DFT results

| Compound | Space group | Case | observed | Theory | Result |
|---|---|---|---|---|---|
| hexagonal LiCl | P6_3/mmc | - | LiCl (Fm-3m): volume 17.00 Å³/atom (diffraction) | PET-OMat-S (machine-learned potential) | volume per atom 20.0 A^3/atom |
| rhombohedral Al3B2As5 | R3m | at the lattice parameters of Al3B2P5 | - | PBE0+SOC | computed E_g 1.69 eV |
| orthorhombic CaBa2S3 | Immm | - | - | DFT-HSE06 | computed smallest direct gap 3.218 eV |
| tetragonal ordered InP0.6As0.4 | I-4m2 | - | - | PET-OMat-S (machine-learned potential) | volume per atom 27.7 A^3/atom |